MnReB8 (P2/m) by SCAN (remark: doubtful: it includes the strain energy of another functional's geometry) → formation energy -0.1 eV/atom
Sb (P63/mmc) by hybrid DFT (HSE06) (remark: doubtful: it relaxed to a cell whose proportions differ from the given one's by over 8%) → mean density of states in a window of roughly ±0.2 eV centred on E_F 0.532 states/eV per atom, average electron speed at the Fermi level 14.60 10⁵ m/s
BeAg2GeS4 (I-4) by hybrid DFT (HSE06) → formation energy -0.5 eV/atom
NiAs-type PtSn (P63/mmc) by DFT (r2SCAN) → cell volume per atom 20 Å^3/atom [measured: volume 19.91 Å³/atom (diffraction)]
Zr4HfCrN6 (C2/m) by MACE-MPA-0 (machine-learned potential) → bulk modulus K 163 GPa
ReMoS2Te2 (P-6m2) by PET-OMat-S (machine-learned potential) (remark: doubtful: it includes the strain energy of another functional's geometry) → formation energy -0.2 eV/atom
PuSi2 (P6/mmm) by DFT (r2SCAN) (remark: not the ground state; doubtful: the cell isn't fully relaxed) → magnetization M 1.8 μB/atom
ScNaTe2 (P63/mmc) by evGW@r²SCAN → calculated minimum direct band gap 3.053 eV
C2ClNO (P-1), under 0.5 GPa pressure by N12-SX (remark: doubtful) → hole effective mass (harmonic mean over directions) 5.207 m_0
Ti2CoS4 (C2/m), under 2 GPa pressure by DFT (r2SCAN) → cell volume per atom 15 Å^3/atom
C16H24Br4CuN2 (C2), fixed C16H24Cl4CuN2 cell by TPSSh → max. atomic spin moment m_s 0.486 Bohr magnetons
Pb3SnIn2Fe6 (Imm2) by PBEsol+DMFT (remark: not the ground state) → maximum long-time d-shell magnetic moment in the paramagnetic phase 1.978 Bohr magnetons, largest instantaneous d-shell magnetic moment 2.413 Bohr magnetons
La2OSeF2 (R-3m), under 4 GPa pressure by hybrid DFT (HSE06) → calculated electronic band gap 3.9 eV
VZr2Hf3N6 (P3m1) by DFT (LDA) → mean density of states in a window of roughly ±0.4 eV centred on E_F 0.421 states/eV per atom
C3H6N2S (P21/c), at 2 GPa by PET-OMAD-S+D3(BJ) (machine-learned potential) (remark: without LO-TO splitting) → highest-frequency Γ mode without LO–TO splitting 3343 cm^-1
Sn2Ag3Ni6Pd (P-3m1) by DFT-PBEsol → calculated electronic band gap 0.0 eV
TiAg3F7 (Cm) by MS-PBEl (remark: doubtful: it includes the strain energy of another functional's geometry) → formation energy -1.9 eV/atom
4H-ZnS (P63mc), uniaxial [1-100] strain of -3%, laterally clamped by hybrid DFT (HSE06) → calculated minimum direct band gap 3.345 eV [measured: unstrained ZnS (4H, P63mc): band gap 3.85 eV]
Ag2LiSbSe4 (P-42m) by WC → formation energy -0.2 eV/atom
CdPb2STe2 (I4/mmm) by AM05 (remark: doubtful: it includes the strain energy of another functional's geometry) → formation energy -0.3 eV/atom
C10H6O6 (C2/c), under 3 GPa pressure by HSE06+D3(BJ) → effective mass of electrons 2.32 m_0
ZnRh4Zr2Y (R-3m) by DFT-PBEsol → formation energy -0.7 eV/atom
BiY4Sb3 (Cmmm), under 2 GPa pressure by OFR2 → mean density of states in a window of roughly ±0.2 eV centred on E_F 0.125 states/eV per atom
Ag2MnGaSe4 (C2) by TM → mean density of states in a window of roughly ±0.4 eV centred on E_F 0.311 states/eV per atom, near-E_F spin polarization 91.88 %, max. atomic spin moment m_s 3.875 Bohr magnetons